## InSbO₃ in R3̄, two-dimensional structure, number of layers: 2
r2SCAN+D3(BJ) results
ionization potential: 5.75 eV

## ScZn₂Ga in P4/mmm, Ge replacing Ga (GeGa), x_Ge = 25%
HSE12s results
density of states within about 0.4 eV of the Fermi level: 0.372 states/eV per atom

## ordered GeS₀.₅Se₀.₅ in P3m1, Bi replacing Se (BiSe), substitution level 1/9
rVV10 results
lattice constant a: 3.786 Å
lattice constant c: 7.985 Å
mean distance from the doped site to its 3 nearest neighbours: 2.809 Å
change in volume per atom: 0.760 %

## V₂Co₃ in P2₁/m
HISS results
calculated band gap: 0.00 eV

## Mo2IrNiGe2 in P-4m2, (001) surface, 18.9 Å film
HSEsol results
calculated band gap: 0.00 eV

## K3ReH6 in Fm-3m, Rb substituting for K (6-fold site), 1 in 12
r2SCAN0 results
net spin moment of the cell: 8 μB
largest spin moment on one atom: 2.017 μB

## Co₃PtNi₃(0001) slab in P6₃/m, slab thickness = 4.1 Å
hybrid DFT (HSE06) results
remark: doubtful: it includes the strain energy of another functional's geometry
surface energy: 1.47 J/m2

## MnZnGa₄O₈ in F4̄3m
DFT-PBEsol results
electron effective mass: 0.21 m_e

## Ba₂HfNbO₆ in I4/mmm, Se replacing O (SeO), substitution level 1/18
SevenNet-0 (machine-learned potential) results
substitution energy: 4.72 eV

## NiAuAgIn₂ in P3m1, neutral native Ag interstitial (Agᵢ), 30-atom simulation cell
DFT (r2SCAN) results
remark: doubtful: the cell, or its vacuum, may be too small for this result
largest shift of a host atom: 1.062 Å

## CsPbCO₃F in P6̄m2
DFT-PBEsol results
calculated widest gap near the Fermi level: 3.385 eV
calculated gap between filled and empty levels: 3.385 eV
lab value: band gap 4.1 eV (experimental value quoted from Tran et al. 2014)

## Rh₆PtGa in C2/m, neutral Pt-on-Ga antisite (PtGa), 32-atom simulation cell
DFT (r2SCAN) results
density of states within about 0.4 eV of the Fermi level: 1.213 states/eV per atom

## Rb2TlBr3 in Immm, (001) surface, 7.2 Å film
hybrid DFT (HSE06) results
surface energy: 0.20 J/m2

## Ga3P2As in P63mc, Hg substituting for Ga (next to 1 As and 3 P), 1 in 24
DFT-PBEsol results
remark: doubtful: the moment doesn't fit the electron count, so bands are partly filled on this k-mesh
net spin moment of the cell: 0.549 μB
largest spin moment on one atom: 0.056 μB

## Y₂Sc₃InN₆ in Pmmm, Al replacing In (AlIn), substitution level 1/4
DFT (r2SCAN) results
calculated widest gap near the Fermi level: 0.878 eV
calculated gap between filled and empty levels: 0.878 eV

## Ti₂Si₃Nb₂C₇ in Cm, Mo replacing Nb (MoNb) (site 2 of 2), substitution level 1/6
r2SCAN+SOC results
density of states within about 0.4 eV of the Fermi level: 0.296 states/eV per atom

## CaRh2GaSi in P4/nmm, Tl substituting for Ga, 1 in 6
HISS results
density of states within about 0.4 eV of the Fermi level: 0.260 states/eV per atom

## CaAu₁₀Cu₂ in P1̄, neutral Au vacancy (VAu) (12-fold site), 26-atom simulation cell
OFR2 results
density of states within about 0.4 eV of the Fermi level: 0.287 states/eV per atom

## Mg3Ag7Ga2 in I4/mmm, neutral Ga vacancy, 24-atom cell
BLYP results
density of states within about 0.4 eV of the Fermi level: 0.282 states/eV per atom

## Sr2As in I4/mmm, (100) surface, 9.5 Å film
r2SCAN+D4 results
work function: 2.39 eV

## Sn₂BiSbSe₅ in Cm
hybrid DFT (HSE06) results
calculated band gap: 0.00 eV

## Nb₂Mo₄IrAl in Pm, neutral C in an interstitial position (Cᵢ), 32-atom simulation cell
DFT-PBEsol results
density of states within about 0.4 eV of the Fermi level: 0.846 states/eV per atom

## Nb₂MnSi₂ in P4/mbm
MACE-MPA-0 (machine-learned potential) results
remark: not the ground state
volume: 14.7 Å³/atom

## ordered Ca₄As₂.₅P₀.₅ in I4̄, neutral Ca vacancy (VCa) (site 2 of 2), 28-atom simulation cell
MS-PBEl results
density of states within about 0.4 eV of the Fermi level: 0.166 states/eV per atom